Computed values

## CrCo2In (space group I4/mmm)
r2SCAN results
calculated electronic band gap: 0.00 eV

## NbO (space group P4/nmm), at the lattice parameters of VO
HSE06 results
calculated electronic band gap: 0.00 eV
lab value: unstrained NbO (Pm-3m): band gap 0 eV (a metal, no gap)

## Sr2YAgF8 (space group I4/mmm)
MS0 results
atomic volume: 15.4 A^3/atom

## ordered In0.4Ga0.4Al0.2As (space group Imm2)
MACE-MPA-0+D3(BJ) (machine-learned potential) results
atomic volume: 25.1 A^3/atom

## Cs3Au2Br (space group P4/mmm)
PBEsol results
remark: doubtful
CBM effective mass: 0.36 m_e

## NaAlSe2 (space group C2/c), ε_biax = +1.6% in the (001) plane
HSE06 results
lowest Γ-point phonon frequency excluding acoustic modes (imaginary reported as negative): 54.77 cm⁻¹

## ZrAuGe2 (space group P4/mmm)
PET-MAD-S 1.6 (machine-learned potential) results
elastic stiffness constant C44: 41.44 GPa
VRH Poisson's ratio: 0.371

## TlInPd2F6 (space group Fm-3m)
PBEsol results
formation energy per atom: -1.33 eV atom⁻¹

## HfNb (space group P2_1/m)
PBEsol results
remark: without LO-TO splitting
highest-frequency Γ mode without LO–TO splitting: 187 cm⁻¹

## ScIn2AlN4 (space group Cmmm)
MACE-MPA-0 (machine-learned potential) results
formation energy per atom: -0.55 eV atom⁻¹

## Ta2Nb2AsBi3 (space group Pmm2)
PET-OMat-S (machine-learned potential) results
remark: without LO-TO splitting
highest-frequency Γ mode without LO–TO splitting: 222 cm⁻¹

## TiIrRhGa (space group F-43m)
HSE06 results
remark: doubtful: it includes the strain energy of another functional's geometry
formation energy per atom: -1.00 eV atom⁻¹

## ordered MgGeAs0.5P1.5 (space group C2)
MACE-MPA-0 (machine-learned potential) results
atomic volume: 23.0 A^3/atom

## Ba2AlTaO6 (space group Fm-3m)
r2SCAN results
a: 7.975 Å
theoretical density: 7.577 g/cc
mean nearest-neighbor separation: 2.147 Å
d_min(Ta–first shell): 2.013 Å
longest Ta–neighbour distance in the first coordination sphere: 2.013 Å

## α-YC2, uniaxially strained by +2% along [110]
HISS results
lowest Γ-point phonon frequency excluding acoustic modes (imaginary reported as negative): 301.1 cm⁻¹

## Pt3Cd (space group Pm-3m), at the lattice parameters of Pt3Ag
HSE06 results
N(E) within ~0.2 eV of E_F: 0.764 states/eV per atom

## AgGaTe2 (space group I-42d), uniaxially strained by -2.25% along [110]
HSE06 results
remark: without LO-TO splitting
highest-frequency Γ mode without LO–TO splitting: 206 cm⁻¹

## Be6S5O (space group P31m)
vdW-DF3-opt2 results
orientationally averaged effective hole mass (harmonic average): 0.590 m_e
E_mix (ref. BeO and BeS, both P63mc): 95.76 meV/atom

## PbSi4O9 (space group C2)
r²SCAN+rVV10 results
remark: doubtful
orientationally averaged effective hole mass (harmonic average): 2.528 m_e

## zinc blende BeS, -1.5% biaxial strain parallel to (111), zero out-of-plane strain
optPBE-vdW results
strain energy E_s: 5.202 meV/atom
mean in-plane stress (negative in compression): -3.828 GPa

## ZrSnPtS6 (space group P3m1), strained +2.25% in shear between [1-100] and [0001]
rVV10 results
calculated electronic band gap: 0.49 eV

## CaCu2SiSe2Te2 (space group C2)
PBEsol results
remark: doubtful: it relaxed to a cell whose proportions differ from the given one's by over 8%
lowest Γ-point phonon frequency excluding acoustic modes (imaginary reported as negative): 44.95 cm⁻¹
mean electronic dielectric constant ε_∞: 11.08
directionally averaged long-wavelength refractive index: 3.329

## RbPN2 (space group Fd-3m)
rVV10 results
VRH Poisson's ratio: 0.224
speed of sound (longitudinal, polycrystalline): 8.443 km s⁻¹
transverse sound velocity v_t of the polycrystalline aggregate: 5.036 km s⁻¹
Debye temperature Θ_D from the average sound velocity: 697.8 K

## Sc3ZnO (space group Pm-3m)
HSEsol results
calculated electronic band gap: 0.00 eV